{"formula": "Al3 Eu1 O8 Pb2", "sg": "Pn-3m, No. 224", "xc": "r²SCAN", "bandgap pressure coefficient αP [meV/GPa]": 12.8, "theoretical volume deformation potential of the band gap aV [eV]": -1.32, "theoretical dE_g^dir/d ln V [eV]": -1.47, "volume scaling exponent of the magnetic moment": 0.14, "bulk modulus of elasticity [GPa]": 103}
{"formula": "Sb2 Te1 Zn1", "sg": "R3m, No. 160", "xc": "r²SCAN+rVV10", "bandgap pressure coefficient αP [meV/GPa]": -4.0, "theoretical volume deformation potential of the band gap aV [eV]": 0.13, "theoretical dE_g^dir/d ln V [eV]": -1.94, "bulk modulus of elasticity [GPa]": 33.2}
{"formula": "palmierite (potassium lead sulfate)", "xc": "r²SCAN", "bandgap pressure coefficient αP [meV/GPa]": 58.9, "theoretical volume deformation potential of the band gap aV [eV]": -2.81, "theoretical dE_g^dir/d ln V [eV]": -3.38, "bulk modulus of elasticity [GPa]": 47.7}
{"formula": "Ba2 Ga1 Sc1 Se5", "sg": "Cmc21, No. 36", "xc": "r²SCAN+rVV10", "bandgap pressure coefficient αP [meV/GPa]": -26.5, "theoretical volume deformation potential of the band gap aV [eV]": 1.12, "theoretical dE_g^dir/d ln V [eV]": 1.12, "bulk modulus of elasticity [GPa]": 42.1}
{"formula": "Cr5 Mg1 S8", "sg": "I-4m2, No. 119", "xc": "r²SCAN", "bandgap pressure coefficient αP [meV/GPa]": 32.1, "theoretical volume deformation potential of the band gap aV [eV]": -2.67, "theoretical dE_g^dir/d ln V [eV]": -2.31, "volume scaling exponent of the magnetic moment": 0.31, "bulk modulus of elasticity [GPa]": 83.1}
{"formula": "C6H8O6", "sg": "P21, No. 4", "xc": "r²SCAN+rVV10", "bandgap pressure coefficient αP [meV/GPa]": -22.2, "theoretical volume deformation potential of the band gap aV [eV]": 0.49, "theoretical dE_g^dir/d ln V [eV]": 0.34, "bulk modulus of elasticity [GPa]": 22.2}
{"formula": "Al1 F6 V1", "sg": "R-3, No. 148", "xc": "r²SCAN+U", "bandgap pressure coefficient αP [meV/GPa]": 24.5, "theoretical volume deformation potential of the band gap aV [eV]": -0.77, "theoretical dE_g^dir/d ln V [eV]": -0.20, "volume scaling exponent of the magnetic moment": -0.01, "bulk modulus of elasticity [GPa]": 31.4}
{"formula": "O6 Pd2 Sr3", "sg": "C2/c, No. 15", "xc": "r²SCAN", "bandgap pressure coefficient αP [meV/GPa]": 11.5, "theoretical volume deformation potential of the band gap aV [eV]": -1.23, "theoretical dE_g^dir/d ln V [eV]": -1.23, "bulk modulus of elasticity [GPa]": 107}
{"formula": "Ba2 O21 Se2 Ta6", "sg": "C2/m, No. 12", "xc": "r²SCAN", "bandgap pressure coefficient αP [meV/GPa]": 22.2, "theoretical volume deformation potential of the band gap aV [eV]": -3.13, "theoretical dE_g^dir/d ln V [eV]": -3.34, "bulk modulus of elasticity [GPa]": 141}
{"formula": "Cu2 O2 Se1 Te1 Y2", "sg": "P4mm, No. 99", "xc": "r²SCAN", "bandgap pressure coefficient αP [meV/GPa]": 48.7, "theoretical volume deformation potential of the band gap aV [eV]": -4.13, "theoretical dE_g^dir/d ln V [eV]": -4.13, "bulk modulus of elasticity [GPa]": 84.7}
{"formula": "F7 Rb1 Sb2", "sg": "P21/c, No. 14", "xc": "r²SCAN+rVV10", "bandgap pressure coefficient αP [meV/GPa]": -14.1, "theoretical volume deformation potential of the band gap aV [eV]": 0.32, "theoretical dE_g^dir/d ln V [eV]": 0.32, "bulk modulus of elasticity [GPa]": 22.5}
{"formula": "magnesium sulfate", "sg": "F-43m, No. 216", "xc": "r²SCAN", "bandgap pressure coefficient αP [meV/GPa]": 47.2, "theoretical volume deformation potential of the band gap aV [eV]": -3.19, "theoretical dE_g^dir/d ln V [eV]": -3.20, "bulk modulus of elasticity [GPa]": 67.7, "expt.": "MgSO4 (Cmcm): bulk modulus 64.11 GPa (neutron powder diffraction to 6.4 GPa at room temperature)"}
{"formula": "CaYON", "sg": "P4/mmm", "xc": "r²SCAN", "bandgap pressure coefficient αP [meV/GPa]": -13.5, "theoretical volume deformation potential of the band gap aV [eV]": 1.92, "theoretical dE_g^dir/d ln V [eV]": 1.92, "bulk modulus of elasticity [GPa]": 143}